Calculated properties

r2SCAN run on La2Ru3Pt (space group R-3m, No. 166) finished: lowest optical phonon at the zone centre (negative if imaginary) = 76.08 cm⁻¹
HSE06 run on MgScGe2 (space group P4/mmm) (remark: doubtful) finished: mean Fermi velocity = 7.835 10⁵ m/s
r2SCAN run on Cs4TlBr5 (space group I4) finished: lattice constant a = 11.34 Å, lattice constant c = 7.253 Å, density = 4.042 g/cm³, mean distance to the nearest neighbour = 3.434 Å, shortest distance from Cs to its first shell of neighbours = 3.583 Å, longest distance from Cs to its first shell of neighbours = 3.722 Å
DD-RSH-CAM run on BaInGeH (space group P3m1) finished: computed band gap = 0.6 eV
SevenNet-0 (machine-learned potential) run on HfTiZrPd (space group P4mm, No. 99) finished: bulk modulus = 130 GPa
HSE06 run on Ir2InPb (space group P4/mmm, No. 123) (remark: without LO-TO splitting) finished: top optical phonon = 176 cm⁻¹
HISS run on SrRuNi (space group Imma, No. 74) finished: density of states within about 0.2 eV of the Fermi level = 0.556 states/eV per atom
PBEsol run on In3AlAs2Sb2 (space group Pmm2, No. 25) finished: shear modulus (Hill average) = 24.45 GPa, Young's modulus (Hill average) = 63.25 GPa, Poisson's ratio (Hill average) = 0.294, Vickers hardness (empirical estimate) = 3.692 GPa, longitudinal speed of sound in a polycrystal = 3.968 km/s, transverse speed of sound in a polycrystal = 2.145 km/s
HSE06 run on YScTe (space group P4/nmm, No. 129) (remark: doubtful: it includes the strain energy of another functional's geometry) finished: energy of formation = -1.0 eV per atom
r2SCAN run on Zn2AlIn3O8 (space group R-3m, No. 166) finished: static permittivity = 11
PBEsol run on IrPtAg2Cu6 (space group Pm, No. 6) finished: density of states within about 0.4 eV of the Fermi level = 0.432 states/eV per atom, shear modulus (Hill average) = 68.11 GPa, Young's modulus (Hill average) = 181.7 GPa, highest zone-centre vibration of the computed cell = 256.6 cm⁻¹, Poisson's ratio (Hill average) = 0.334, longitudinal speed of sound in a polycrystal = 4.702 km/s
HSE06+D3 run on PSeCl (space group P3m1), on the lattice of AsSeCl finished: computed smallest direct gap = 1.646 eV
rev-vdW-DF2 run on Ta2PtAl3 (space group P63/mmc), on the lattice of Ta2NiAl3 finished: computed band gap = 0.0 eV
HSE12s run on Ge3Si5 (space group R3m, No. 160), +0.8% uniaxial strain along [0001] (remark: without LO-TO splitting) finished: top optical phonon = 507 cm⁻¹
RPA@r²SCAN run on Ca2MgO3 (space group P-3m1, No. 164) finished: energy of formation = -3.1 eV per atom
PBEsol run on Ti2PtRhCu2Al2 (space group P-4m2, No. 115) finished: lowest optical phonon at the zone centre (negative if imaginary) = 63.07 cm⁻¹, resistivity from phonons at 300 K (in the basal plane) = 76.44 μΩ cm, resistivity from phonons at 300 K (along c) = 77.01 μΩ cm, electron-phonon coupling constant λ = 0.568, electrons' mean free path at 300 K = 2.126 nm
HSE06 run on LiCuGa2Se2S2 (space group C2, No. 5) finished: highest zone-centre vibration of the computed cell = 409.8 cm⁻¹, energy of mixing from LiCuGa2Se4 and LiCuGa2S4 in the I-42m structure = 3.161 meV/atom
HSE06 run on LaHS2 (space group P21/m, No. 11), -2% uniaxial strain along [100] finished: lowest optical phonon at the zone centre (negative if imaginary) = 68.99 cm⁻¹
HSE06 run on RhIn2 (space group Fm-3m, No. 225), on the lattice of AuIn2 finished: computed band gap = 0.0 eV
HSE06 run on Ta2WAl3 (space group R-3m, No. 166) finished: density of states within about 0.2 eV of the Fermi level = 0.474 states/eV per atom
HISS+SOC run on Zr2AuAg (space group Pmmm, No. 47), on the lattice of Zr2AuZn finished: computed band gap = 0.0 eV
r2SCAN run on Sc2C3N6 (space group R-3c, No. 167) (remark: without LO-TO splitting) finished: top optical phonon = 2277 cm⁻¹
MACE-MPA-0 (machine-learned potential) run on inverse spinel magnesium orthostannate (space group Imma, No. 74) finished: energy of formation = -2.4 eV per atom
r²SCAN+D3(BJ) run on MgYCuGa (space group F-43m, No. 216) finished: volume = 19 Å³ per atom
vdW-DF-cx run on wurtzite cadmium sulfide (space group P63mc, No. 186) (remark: without LO-TO splitting) finished: top optical phonon = 295 cm⁻¹ [lab value: CdS (F-43m): highest zone-centre phonon 246 cm⁻¹ (film, 4.1 nm, 100 K, in situ resonant Raman)]
HSEsol run on Zr4ZnGa (space group I422) finished: computed band gap = 0.0 eV
r²SCAN+rVV10 run on TiV2MoO6 (space group R3, No. 146), +2.4% biaxial strain in the (11-20) plane (remark: doubtful) finished: net moment = 0.2 μB per atom
HSE06 run on Ti4PdAg (space group Cmmm, No. 65) finished: volume = 17 Å³ per atom
r2SCAN run on La2Al2O2Se3S (space group Pmc21, No. 26), on the lattice of La2Ga2O2Se3S (remark: without LO-TO splitting) finished: top optical phonon = 788 cm⁻¹
r2SCAN run on W2Co3Al (space group Cmmm), -3.6% biaxial strain in the (001) plane finished: lowest optical phonon at the zone centre (negative if imaginary) = 47.22 cm⁻¹
HSE06 run on CoRh2Zn (space group P4/mmm) finished: density of states within about 0.2 eV of the Fermi level = 0.291 states/eV per atom, spin polarisation near the Fermi level = -48.73 %, largest spin moment on one atom = 2.471 μB
PBEsol run on TaTiW6 (space group P4/mmm, No. 123) finished: elastic constant C44 = 97.50 GPa, Poisson's ratio (Hill average) = 0.325, longitudinal speed of sound in a polycrystal = 4.944 km/s, transverse speed of sound in a polycrystal = 2.516 km/s, elastic Debye temperature = 334.6 K